First-principles data

## delafossite copper indium oxide
DFT (LDA) results
frequency of the lowest Γ-point optical mode (negative values denote imaginary frequencies): 128.6 cm⁻¹

## beta-antimony(III,V) oxide, uniaxial strain ε = -3% along [100]
DFT-PBEsol results
remark: without LO-TO splitting
ω_max(Γ): 761 cm⁻¹

## bismuth(III) phosphate (space group Pbcn)
DFT-PBE results
cell volume per atom: 12.7 A^3/atom
lab value: BiPO4 (P21/m): volume = 13.44 Å³/atom (diffraction)

## FeNiB (space group Fmmm)
SCAN results
net spin moment: 0.81 μB/atom

## ordered W₀.₅Mo₀.₅O₃ (space group Pmm2), uniaxial strain ε = +1.5% along [001]
SevenNet-l3i5 (machine-learned potential) results
cell volume per atom: 14.7 A^3/atom

## In₅AlP₆ (space group P4̄m2), at 1.5 GPa
DFT-PBEsol results
cell volume per atom: 24.0 A^3/atom

## C15 ZrFe₂, uniaxial [110] strain of -2.25%, laterally clamped
optB88-vdW results
calculated E_gap: 0.00 eV

## Sb2Te3, sheet, -0.8% uniaxial strain along a shortest lattice vector
DFT-PBEsol results
E_strained − E_unstrained: 0.472 meV/atom
in-plane uniaxial stress (+ tensile, − compressive): -0.481 N/m

## AgWO₃ (space group Pm3̄m)
r2SCAN+D3(BJ) results
cell volume per atom: 11.8 A^3/atom

## Pb₂BiTaO₆ (space group R3̄)
DFT-PBEsol results
remark: doubtful
directional harmonic mean hole mass ⟨1/mh*⟩⁻¹: 0.493 m_e

## Ni₆GaBi (space group Pmm2)
PET-OMat-S (machine-learned potential) results
bulk modulus K: 157 GPa

## ordered Ga₁.₅Al₀.₅O₃ (space group R3), uniaxial strain ε = +1.5% along [0001]
GFN1-xTB (tight binding) results
E_strained − E_unstrained: 1.313 meV/atom
uniaxial normal stress (compression negative): 2.711 GPa

## PdNiZn₂ (space group P4/mmm), uniaxial strain ε = +1.6% along [110]
DFT-PBE results
cell volume per atom: 13.4 A^3/atom

## FeCo₂Ni₄Au (space group Pmm2)
DFT-PBEsol results
average DOS within approximately ±0.2 eV of the Fermi level: 1.017 states/eV per atom
electron spin polarization in an energy window around EF: -68.41 %
maximum spin magnetic moment on a single atom: 2.665 Bohr magnetons

## ordered MoS₁.₅Se₀.₅ (space group P3m1), uniaxial strain ε = +1.2% along [11̄00]
GFN1-xTB (tight binding) results
remark: doubtful: it relaxed to a cell whose proportions differ from the given one's by over 8%
electron effective mass m*: 0.80 m_e

## AlB₅N₆ (space group Amm2), at 4.5 GPa
HSE06@PBE results
calculated E_gap: 3.34 eV